Computed values

Calculations on Ge₃C in R-3m with MACE-MPA-0 (machine-learned potential) yield a frequency of the lowest Γ-point optical mode (negative values denote imaginary frequencies) of 28.81 cm^-1.

With B3LYP, we obtain for Ca₂AuBi in Fm-3m (remark: doubtful: the gap is so narrow that the bands may be crossed or inverted) a theoretical energy band gap of 0.14 eV.

Calculations on OsB in P-6m2 with r²SCAN yield a theoretical energy band gap of 0.00 eV.

Calculations on La₄Y₄Bi₃Sb in I4mm with r²SCAN yield a volume per atom of 32.4 Å³ per atom.

With rigid-ion Morse (force field), we obtain for Sr3CaO4 in P-43m a volume per atom of 21.9 Å³ per atom.

With HSE06+BSE, we obtain for cubic potassium tantalate a n_BSE(589 nm) of 2.385. When it is measured, the refractive index is 2.152 (single crystal, refractive index at 1539 nm).

Calculations on NiBiTe in Pmn2₁ with SevenNet-0 (machine-learned potential) yield a bulk elastic modulus of 71 GPa.

Calculations on SrCr₂C₂ in I4/mmm with N12 yield a volume per atom of 13.5 Å³ per atom.

Calculations on MnGa2Al6 in P-62m with HSE yield a volume per atom of 15.6 Å³ per atom.

With WC, we obtain for BaYCuSe₃ in Cmcm a volume per atom of 25.2 Å³ per atom.

Calculations on HfTaGaC in P-3m1 with GGA-PBEsol (remark: without LO-TO splitting) yield an ω_max(Γ) of 664 cm^-1.

With r²SCAN, we obtain for ZrAgZnIn in P4mm a density of states N(E) averaged over approximately E_F ± 0.2 eV of 0.447 states/eV per atom and a Fermi velocity averaged over the Fermi surface of 5.549 10⁵ m/s.

Calculations on SrRhCl₆ in R-3m with AM05+SOC yield a magnetic moment of 0.12 μB/atom.

With PET-MAD-S 1.6 (machine-learned potential), we obtain for NaLiZnGeSe₄ in Pc a modulus of rigidity (Hill average) of 11.66 GPa, an aggregate Young's modulus Y (VRH) of 31.35 GPa, a maximum zone-centre phonon frequency ω_max of the modelled cell of 338.2 cm^-1, a Poisson's ratio (Voigt–Reuss–Hill average) of 0.345, an isotropic aggregate V_P of 3.537 km/s and a transverse acoustic velocity v_T in polycrystalline form of 1.722 km/s.

Calculations on In₃Al₄P₄As₃ in R3m with GGA-PBEsol yield a frequency of the lowest Γ-point optical mode (negative values denote imaginary frequencies) of 32.29 cm^-1.

With r²SCAN, we obtain for NbTi3CN3 in P3m1 a volume per atom of 10.3 Å³ per atom.

With WC, we obtain for HfGaSb in P4/nmm a density of states N(E) averaged over approximately E_F ± 0.4 eV of 0.717 states/eV per atom.

With r2SCAN+rVV10, we obtain for TaNbRh₄Al₆ in I4/mmm a density of states N(E) averaged over approximately E_F ± 0.4 eV of 0.342 states/eV per atom.

With r²SCAN, we obtain for rutile VO2 in P42/mnm (+1% uniaxial strain along [110]) a volume per atom of 9.8 Å³ per atom. When unstrained VO2 (P42/mnm) is measured, the volume is 9.77 Å³/atom (diffraction).

Calculations on α-beryllium oxide (at 4 GPa) with r²SCAN yield a volumetric change of -1.737 %.

With PET-OMAD-S (machine-learned potential), we obtain for K4Li4SeSTe2 in I4mm a modulus of rigidity (Hill average) of 13.85 GPa, an aggregate Young's modulus Y (VRH) of 34.45 GPa, a maximum zone-centre phonon frequency ω_max of the modelled cell of 383.4 cm^-1, a ΔH_mix relative to K₂Li₂SeTe (P4mm) and K₂Li₂STe (P4mm) of -0.115 meV atom⁻¹, a Poisson's ratio (Voigt–Reuss–Hill average) of 0.243 and an isotropic aggregate V_P of 3.712 km/s.

Calculations on TiFeCoSi in F-43m (-0.75% biaxial strain in the (001) plane) with DFT-LDA (remark: doubtful: the smearing may have much effect on the result) yield a spin polarisation near the Fermi level of 52.10 % and a maximum local spin moment of 0.518 Bohr magnetons.

With GGA-PBEsol, we obtain for MgZn₇S₂O₆ in P3m1 a bulk elastic modulus of 117 GPa.

Calculations on YAlSe3 in P3m1 with MACE-MPA-0+D3(BJ) (machine-learned potential) yield a heat of formation of -1.31 eV per atom.

Calculations on Ge₂BiGaTe₅ in Cm with rev-vdW-DF2 yield a theoretical energy band gap of 0.24 eV.

Calculations on LuSc₂InN₄ in I4/mmm with GGA-PBEsol yield a theoretical energy band gap of 0.48 eV.

Calculations on Cs2GeCl5Br in I4mm (+1.6% uniaxial strain along [110]) with HISS (remark: without LO-TO splitting) yield an ω_max(Γ) of 321 cm^-1.

With GGA-PBEsol, we obtain for NbV₃Se₁₀ in P1 a mean interatomic distance between vanadium and its 6 nearest neighbouring atoms of 2.441 Å.

Calculations on Mn₂FeSi in P4/mmm with DFT-LDA yield a magnetic moment of 0.70 μB/atom.

Calculations on LaPdP in P-6m2 with GGA-PBEsol (remark: without LO-TO splitting) yield an ω_max(Γ) of 283 cm^-1.

With DFT-LDA, we obtain for wurtzite AlN in P63mc (-2.25% biaxial strain in the (11-20) plane, other dimensions held) a strain-induced change in total energy of 17.80 meV atom⁻¹ and a mean in-plane normal stress in the tension-positive convention of -12.08 GPa.

With GGA-PBEsol, we obtain for CrCu3 in Pm-3m (remark: not the ground state) a magnetic moment of 1.03 μB/atom.